{"compound": "wurtzite ZnS", "space_group": "P63mc", "system": "(11-20) surface, 7.7 Å film", "method": "r2SCAN+rVV10", "surface energy [J/m2]": 0.63}
{"compound": "Al3Sn", "space_group": "I4/mmm", "system": "(100) surface, 4.3 Å film", "method": "r2SCAN", "computed band gap [eV]": 0.00}
{"compound": "ordered NaLiTe₀.₅Se₀.₅", "space_group": "R3m", "method": "PBEsol", "volume [Å³/atom]": 24.7}
{"compound": "(100)-oriented LaSbTe surface", "space_group": "P4/nmm", "system": "6.6 Å thick", "method": "PBEsol", "work function [eV]": 4.16}
{"compound": "Ni2GeSi", "space_group": "Pmc21", "method": "SevenNet-l3i5 (machine-learned potential)", "volume [Å³/atom]": 12.8}
{"compound": "cobalt nickel silicide CoNi₂Si₆", "space_group": "Immm", "system": "(001) facet, 22.6 Å thick", "method": "LDA", "remark": "doubtful: it includes the strain energy of another functional's geometry", "surface energy [J/m2]": 1.78}
{"compound": "ordered YSc₀.₅Al₀.₅N₂", "space_group": "R3m", "method": "PET-OMAD-S (machine-learned potential)", "shear modulus (Hill average) [GPa]": 114.7, "Young's modulus (Hill average) [GPa]": 285.4, "elastic constant C11 [GPa]": 340.9, "elastic constant C12 [GPa]": 124.5, "elastic constant C13 [GPa]": 87.37, "elastic constant C33 [GPa]": 391.2}
{"compound": "BaCa3F4Cl4", "space_group": "I4mm", "method": "PBE", "mean electronic relative permittivity": 2.987, "long-wavelength refractive index (mean over directions)": 1.728, "birefringence (extraordinary less ordinary index)": -0.030}
{"compound": "lithium zinc silicide Li₂ZnSi₃", "space_group": "Cm", "system": "neutral lithium-on-silicon antisite defect (next to 3 Li and 4 Si), 24-atom simulation cell", "method": "PBE+D3", "density of states within about 0.4 eV of the Fermi level [states/eV per atom]": 0.225}
{"compound": "hafnium zirconium tin oxide Hf₂ZrSnO₈", "space_group": "I4̄2m", "method": "revPBE", "remark": "doubtful: it includes the strain energy of another functional's geometry", "formation energy [eV/atom]": -2.83}
{"compound": "IrCuAl4", "space_group": "R-3m", "system": "Pt substituting for Ir, 1 in 4", "method": "PET-OMat-S (machine-learned potential)", "substitution energy [eV]": -0.51}
{"compound": "face-centered cubic elemental silver", "system": "neutral single vacancy, 27 atoms per supercell, pure elements as reference", "lab value": "Ag (Fm-3m): vacancy formation energy 1.1 eV (average of experimental values)", "method": "PBE", "formation energy [eV]": 0.87}
{"compound": "ordered In₀.₂₅Ga₀.₇₅As₀.₅Sb₀.₅", "space_group": "P3m1", "system": "beryllium on the gallium site (site 3 of 3), 1-in-12 doping, with +1.6% equibiaxial strain parallel to (0001)", "method": "PBE", "remark": "doubtful", "substitution energy [eV]": 0.86}
{"compound": "(100)-oriented α-cristobalite germanium oxide surface", "space_group": "P4₁2₁2", "system": "9.9 Å thick", "method": "PET-MAD-S 1.6+D3(BJ) (machine-learned potential)", "surface energy [J/m2]": 0.64}
{"compound": "NbSSe", "space_group": "P3m1", "system": "sheet, 1 layer", "method": "PBE", "density of states within about 0.2 eV of the Fermi level [states/eV per atom]": 0.680}
{"compound": "hafnium tantalum nitride HfTaN₂", "space_group": "P6̄m2", "system": "(112̄0) facet, 7.5 Å thick", "method": "LDA", "work function [eV]": 4.36}
{"compound": "intermetallic Fe₃CoNi₈", "space_group": "Pmmm", "method": "EAM (force field)", "bulk modulus [GPa]": 160}
{"compound": "GeBiSbTe₄", "system": "neutral vacant germanium site in a sheet, 28 atoms per supercell, pure elements as reference", "method": "PBEsol", "formation energy [eV]": 1.54}
{"compound": "zinc-blende indium(III) arsenide", "lab value": "volume 27.79 Å³/atom (diffraction)", "method": "PBEsol", "volume [Å³/atom]": 28.3}
{"compound": "CdI2-type tin(IV) selenide", "lab value": "smallest direct gap 1.62 eV (optical measurement)", "method": "LDA", "computed smallest direct gap [eV]": 0.619}
{"compound": "ordered Cs₁.₅Rb₂.₅PbCl₆", "space_group": "R32", "method": "PET-MAD-S 1.6+D3(BJ) (machine-learned potential)", "transverse speed of sound in a polycrystal [km/s]": 1.579, "elastic Debye temperature [K]": 160.3}
{"compound": "WMoN2", "space_group": "Pmm2", "system": "Bi substituting for W, 1 in 8", "method": "PBEsol", "lattice constant a [Å]": 2.883, "lattice constant b [Å]": 2.920, "lattice constant c [Å]": 4.968, "mean distance from the doped site to its 6 nearest neighbours [Å]": 2.415, "change in volume per atom [%]": 4.341}
{"compound": "(112̄0)-oriented Al₂AsBi surface", "space_group": "P3m1", "system": "10.7 Å thick", "method": "LAK", "computed smallest direct gap [eV]": 1.242}
{"compound": "ordered AlP₀.₂₅As₀.₇₅", "space_group": "Pmm2", "system": "germanium on the phosphorus site, 1-in-4 doping, with -2.4% equibiaxial strain parallel to (001)", "method": "LDA", "computed widest gap near the Fermi level [eV]": 0.802, "computed gap between filled and empty levels [eV]": 0.000}